Simulation summary

With SevenNet-0+D3(BJ) (machine-learned potential), we obtain for Cs2F6Re (P-3m1, trigonal) a volume of 19.1 A^3/atom. With AM05, we obtain for KO3Ta (Cmmm, orthorhombic) a volume of 13.4 A^3/atom. Experimentally, KO3Ta (Pm-3m) has a volume of 12.69 Å³/atom (298 K, diffraction). Calculations on CdF6LiRb2 (Fm-3m, cubic) (+0.5% (001) biaxial strain) with PET-MAD-S 1.6 (machine-learned potential) yield a volume of 14.9 A^3/atom. Calculations on Mo3W4 (I4/mmm, tetragonal) with DFT-r2SCAN yield a volume of 15.8 A^3/atom.